Benchmark for Ba2NiOsO6 (Fm-3m)

Lattice constant a
- calculated, DFT-PBEsol: 7.976 Å
- calculated, DFT-r2SCAN: 8.035 Å
- experiment: 8.03 Å (4 K, neutron powder diffraction)